formula; space group; system; expt.; functional; mean atomic volume [A^3/atom]
Be₂CaB₂O₆; P1; -; -; r2SCAN; 8.5
KCo4Se4; I4/mmm; -; -; r2SCAN; 20.8
Y3Mn3Ga2B; P-62m; -; -; r2SCAN; 19.0
Ba5Ge2Bi; I4/mcm; -; -; r2SCAN; 40.2
Sr₂P₂Se₆; P2₁/c; -; volume = 26.68 Å³/atom (diffraction); r2SCAN+rVV10; 26.7
MnFeH2; P4/mmm; -; -; r2SCAN; 7.3
MnBa₄O₅; Pmmn; -; -; PBE; 19.4
In2S; P-3m1; -; -; r2SCAN+rVV10; 24.8
C11b CuHf₂; -; -; volume = 18.64 Å³/atom (diffraction); PBE; 18.9
RhGd₄LiSi₄; P2₁/m; -; -; r2SCAN; 20.7
TiNb2Br6; P1; -; -; r2SCAN+D4; 26.1
Ru₂RhSb₃S₃; Pc; -; -; PBE; 19.1
Be₅Fe; P3̄m1; -; -; r2SCAN; 8.4
PbRh₂BaSb; I4mm; -; -; r2SCAN; 25.5
RbTlO2; R-3m; -; -; r2SCAN+rVV10; 16.5
CuYTe₂; R3m; -; -; r2SCAN; 29.0
ReBi₂O₆F; Cc; -; -; r2SCAN+rVV10; 14.0
K2NbCl6; P4/mnc; -; -; r2SCAN+rVV10; 26.3
Co₂TiSc₂; I4/mmm; -; -; PBEsol; 15.8
CdFe2SiN4; Pmn21; -; -; r2SCAN; 11.7
VMnO₄; Imma; -; -; r2SCAN+U; 11.2
ReN₂; P2₁/c; -; -; r2SCAN; 10.8
Fe₃CoO₆; Cm; -; -; HSE06; 10.9
Zn₂Gd₂O₂S₃; I4̄m2; -; -; PBE; 18.4
BaSr3S2F4; Pm; -; -; HSE06; 21.8
ordered Ba₀.₅Sr₀.₅Rh₂Ge₂; P4/mmm; spin-restricted; -; r2SCAN; 20.2
WVSr₂O₆; I4/m; -; -; HSE06; 12.4
B3O4F; Pnma; -; -; r2SCAN; 11.8
MoSb₂O₆; Fmm2; -; MoSb2O6 (P-1): volume = 14.05 Å³/atom (diffraction); r2SCAN+D4; 14.2
PtLaGe; I4₁md; -; -; r2SCAN; 23.1
ScCo3Be2; P6/mmm; -; -; PBE; 11.6
Ba₄B₂ON₄; Cmce; -; volume = 19.11 Å³/atom (diffraction); r2SCAN; 19.2